Calculated properties

Within HSE12s, CoSiTi [P4/nmm, tetragonal] is found to have a volume of 12.9 Å³/atom.
Within r2SCAN meta-GGA, InO2V [R-3m, rhombohedral] is found to have a volume of 13.0 Å³/atom.
FeCo2PtB2 [Fmm2] was studied in r2SCAN meta-GGA, where its volume equals 9.8 Å³/atom.
Within r2SCAN meta-GGA, Al2C2Hf3Ta [P3m1, trigonal] is found to have a volume of 15.9 Å³/atom.
Within r2SCAN meta-GGA, w-BN [P63mc] (-2.4% uniaxial strain along [1-100]) is found to have a volume of 5.8 Å³/atom. Experiment gives unstrained BN (F-43m) a volume of 5.91 Å³/atom (diffraction).
AgCuTi2 [P4mm, tetragonal] was studied in BEEF-vdW, where its volume equals 16.1 Å³/atom.
WZ InP (-0.8% biaxial strain parallel to (11-20)) was studied in CHGNet 0.3.0 (machine-learned potential), where its volume equals 26.3 Å³/atom. As measured, unstrained InP (F-43m) has a volume of 25.41 Å³/atom (diffraction).
Within rVV10, Nb4S5Se3 [Cm, monoclinic] is found to have a volume of 21.0 Å³/atom.
ZrGa2-type Al2Ti (-3% biaxial strain parallel to (100)) was studied in HSE06 hybrid DFT, where its volume equals 15.0 Å³/atom. In the lab, unstrained Al2Ti (Cmmm) shows a volume of 16.09 Å³/atom (diffraction).
CdGe2I6 [C2/m, monoclinic] was studied in DFT-LDA, where its volume equals 33.3 Å³/atom.
CaMg2O4Zn [Pmm2, orthorhombic] was studied in DFT (PBEsol), where its volume equals 10.5 Å³/atom.
CSi6Sn [P-42m, tetragonal] (-1.2% biaxial strain parallel to (001)) was studied in GFN1-xTB (tight binding), where its volume equals 19.5 Å³/atom.
Within PET-MAD-S 1.6 (machine-learned potential), AuPtRhZr [Pmmm, orthorhombic] is found to have a volume of 16.4 Å³/atom.
Ta2TiGeSi5 [C2] was studied in DFT (PBEsol), where its volume equals 14.4 Å³/atom.
Within rVV10, GaGeS [C2/m, monoclinic] is found to have a volume of 23.3 Å³/atom.
SZr [P4/nmm, tetragonal] (+1.6% biaxial strain parallel to (110)) was studied in rev-vdW-DF2, where its volume equals 18.4 Å³/atom. Experiment gives unstrained SZr (P4/nmm) a volume of 19.88 Å³/atom (diffraction).